Simulation summary

Formula; Theory; net magnetization [μB/atom]; observed
pyrochlore Y2Mn2O7; r2SCAN+U; 0.55; saturation moment per atom = 0.4818 μB (powder, 5 K, magnetization versus field)